DFT-PBEsol predicts that hexagonal Ni2In in P63/mmc (remark: doubtful: the average over energy may be far from the value at the Fermi level itself, and can even change the other way) has a DOS within ~0.2 eV of EF of 0.618 states/eV per atom.
WC predicts that gold in I4/mmm, #139 has a DOS within ~0.2 eV of EF of 0.288 states/eV per atom and a mean Fermi velocity ⟨vF⟩ of 13.71 10⁵ m/s.
DFT-PBEsol gives MgB2HfO6 in R-3, #148 a mass density of 5.468 g/cc, a nearest-neighbor distance averaged over all atoms of 1.527 Å, an a of 4.741 Å, a c lattice constant of 14.99 Å and an average Hf-site bond length (6 nearest neighbors) of 2.081 Å.
DFT-PBEsol gives Tl4AsF in R-3m (+3% uniaxial strain along [11-20]) a DOS within ~0.2 eV of EF of 0.374 states/eV per atom.
DFT-r2SCAN predicts that Cd2ZnSe3 in I-4m2 (+3% biaxial strain in the (001) plane, other dimensions held) has a theoretical Eg (direct) of 1.049 eV. Measurements on unstrained Cd2ZnSe3 (alloy, P63mc) find a band gap of 1.99 eV (295 K, photoluminescence).
optB88-vdW predicts that body-centered cubic rubidium has a bulk modulus B of 5 GPa. Measurements on it find a bulk modulus of 2.66 GPa (298 K, isothermal).
rVV10 gives Ge2Sc2Te5 in P-3m1, #164 (under biaxial strain of +1.2% in the (0001) plane) a lowest Γ-point phonon frequency excluding acoustic modes (imaginary reported as negative) of -44.21 cm^-1.
optB88-vdW gives NbTiMoN3 in Amm2, #38 (under biaxial strain of -1.6% in the (001) plane) a DOS within ~0.2 eV of EF of 0.161 states/eV per atom, an E_strain of 12.75 meV per atom and an average in-plane stress (tensile positive) of -12.38 GPa.
DFT-PBEsol predicts that PdNi3Ge2Si2 in Pm (at 7.5 GPa) has an atomic volume of 12.6 Å³ per atom.
DFT-PBEsol predicts that magnesium hafnate in P4mm, #99 (remark: doubtful) has a reciprocal of the direction-averaged inverse hole effective mass of 1.779 m_0.
MACE-MPA-0 (machine-learned potential) gives ordered V2Ga0.5Al0.5B2 in Cmmm, #65 a lowest Γ-point phonon frequency excluding acoustic modes (imaginary reported as negative) of 128.8 cm^-1.
DFT-PBE predicts that ordered BaZr0.5Hf0.5O3 in P4/mmm, #123 (remark: doubtful) has a reciprocal of the direction-averaged inverse hole effective mass of 1.221 m_0.
BLYP predicts that NbSi4C5 in I-4m2, #119 (uniaxial ε_[001] = +1%, ε⊥ = 0) has a DOS within ~0.2 eV of EF of 0.352 states/eV per atom.
rev-vdW-DF2 predicts that AlBN2 in P-6m2, #187 has a ΔHf of -0.55 eV per atom.
rSCAN predicts that a sheet of niobium disulphide has a DOS within ~0.2 eV of EF of 0.883 states/eV per atom.
DFT-PBEsol gives Al4HfTaC5 in R3m, #160 a theoretical energy band gap of 0.00 eV.
Stillinger-Weber (force field) gives ordered CdS0.5Se0.5 in P3m1, #156 an atomic volume of 26.2 Å³ per atom.
DFT-PBEsol gives ordered Zr2Ta0.5Nb0.5MoN4 in Fmm2, #42 (under biaxial strain of +1% in the (001) plane) an a of 6.105 Å, a b-axis lattice constant of 11.10 Å, a c lattice constant of 10.40 Å, a mass density of 8.885 g/cc, a nearest-neighbor distance averaged over all atoms of 2.205 Å and a shortest Nb–neighbor distance in the first coordination shell of 2.197 Å.
DFT (LDA) predicts that a sheet of Mo2SeS3 (+1.6% biaxial strain in its plane) (remark: doubtful) has a CBM depth below vacuum of 4.27 eV.
DFT-PBEsol gives silver copper sulfide in Cmcm, #63 (under biaxial strain of +0.75% in the (100) plane) a theoretical energy band gap of 0.00 eV. In experiments on unstrained AgCuS (room-temperature orthorhombic (beta), Cmc21), the band gap is 0.9 eV (optical diffuse reflectance).
MACE-MPA-0 (machine-learned potential) gives Ga3AsSb2 in Imm2, #44 an atomic volume of 27.7 Å³ per atom.
DFT-PBEsol gives ordered Sn0.5Ge0.5 in Pm, #6 (strained +1.12% in shear between [010] and [001]) a nearest-neighbor distance averaged over all atoms of 2.605 Å, a shortest Ge–neighbor distance in the first coordination shell of 2.479 Å and a longest Ge–X distance (X = first-shell neighbor) of 2.668 Å.
rigid-ion Morse (force field) gives ordered Ba0.5Sr0.5ZrO3 in Pmm2, #25 (remark: doubtful) a bulk modulus B of 181 GPa.
revPBE predicts that ordered Bi2Te1.5S0.5Se in Pm, #6 has a theoretical energy band gap of 0.57 eV.